Simulation summary

cubic iron trifluoride (#221) (spins parallel) was studied in LDA (VWN), where its calculated bandgap equals 0.0 eV. Li2CaPbCl6 (#146) (+3% uniaxial strain along [0001], other dimensions held) was studied in r²SCAN (remark: doubtful), where its direction-averaged hole mass m_h (harmonic mean) equals 2.689 m₀. Within B1WC, Cd2Zn2Se3Te (C2) (-0.5% biaxial strain in the (001) plane) is found to have a calculated minimum direct band gap of 1.605 eV. Within GGA-PBEsol, Ti2NbMo3 (#166) is found to have a lowest zone-center optical phonon frequency (negative if imaginary) of 145.6 cm^-1. CaNb2Se6 (#12) was studied in GGA-PBEsol, where its conduction-band effective mass equals 0.99 m₀. Within HSE, CoNiAs (#216) is found to have a DOS within ~0.2 eV of E_F of 0.373 states/eV per atom and a mean Fermi velocity ⟨v_F⟩ of 6.225 10⁵ m/s. Within GGA-PBEsol, Fe2Sn (#194) is found to have an atomic volume of 14 A^3/atom. When it is measured, the volume is 13.45 Å³/atom (diffraction). Hf2TlC MAX phase (-1.5% uniaxial strain along [0001]) was studied in r²SCAN, where its atomic volume equals 18 A^3/atom.